r²SCAN+U run on NaCr2O4 (Imma, no. 74) finished: max. atomic moment = 2.37 μB, μ_0M_s = 0.76 T, magnitude of the spin polarization at the Fermi level = 100 %, min(E_non-FM) − EFM = 12.9 meV per magnetic atom
r2SCAN run on Zr3CoZn2 (P4/mmm) finished: max. atomic moment = 1.63 μB, μ_0M_s = 0.00 T, magnitude of the spin polarization at the Fermi level = 0.0 %, min(E_non-FM) − EFM = -13 meV per magnetic atom
r²SCAN+U run on Mn2CrRuO6 (R3, no. 146) finished: max. atomic moment = 3.96 μB, μ_0M_s = 0.44 T, min(E_non-FM) − EFM = -1 meV per magnetic atom
r²SCAN+U run on Ba2CrF6 (P-1, no. 2) finished: max. atomic moment = 3.13 μB, μ_0M_s = 0.00 T, min(E_non-FM) − EFM = -1 meV per magnetic atom
r2SCAN run on MnPdCuIn (F-43m) finished: max. atomic moment = 4.13 μB, μ_0M_s = 0.80 T, magnitude of the spin polarization at the Fermi level = 17 %, min(E_non-FM) − EFM = 40 meV per magnetic atom
r2SCAN run on CrCl3 (chromium trichloride) (P6_3/mcm, no. 193) finished: max. atomic moment = 2.64 μB, μ_0M_s = 0.00 T, min(E_non-FM) − EFM = -65 meV per magnetic atom [expt.: CrCl3 (R-3): ordered moment 2.86 μB (single crystal, for Cr, 5.5 K, single-crystal neutron diffraction); CrCl3 (phase not stated): saturation magnetisation 0.388 T]
r²SCAN+U run on Ac2CrMoO6 (P2_1/m, no. 11) finished: max. atomic moment = 2.38 μB, μ_0M_s = 0.00 T, min(E_non-FM) − EFM = -108 meV per magnetic atom
r2SCAN run on double perovskite lanthanum nickel manganite (P2_1/c, no. 14) finished: max. atomic moment = 2.63 μB, μ_0M_s = 0.50 T, min(E_non-FM) − EFM = 10 meV per magnetic atom [expt.: net moment 0.495 μB/atom (roughly, at 5 K, from the saturation magnetisation, on a polycrystal); La2NiMnO6 (double perovskite): ordered moment 3 μB (ceramic, for Mn, neutron diffraction)]
r2SCAN run on perovskite strontium ferrate(IV) finished: max. atomic moment = 3.18 μB, magnitude of the spin polarization at the Fermi level = 10 % [expt.: ordered moment 2.7 μB (cubic perovskite, for Fe, 77 K, stoichiometric, helical order)]
r²SCAN+U run on FeGaRh2O6 (P-6m2, no. 187) finished: max. atomic moment = 3.69 μB, μ_0M_s = 0.00 T, min(E_non-FM) − EFM = -275 meV per magnetic atom
r²SCAN+U run on K4MgCr2F11 (C2/c, no. 15) finished: max. atomic moment = 3.08 μB, μ_0M_s = 0.00 T, min(E_non-FM) − EFM = -1.6 meV per magnetic atom
PBE run on Fe3Co3As2S (P-62m, no. 189) finished: max. atomic moment = 1.88 μB, μ_0M_s = 0.65 T, magnitude of the spin polarization at the Fermi level = 55 %, min(E_non-FM) − EFM = 13 meV per magnetic atom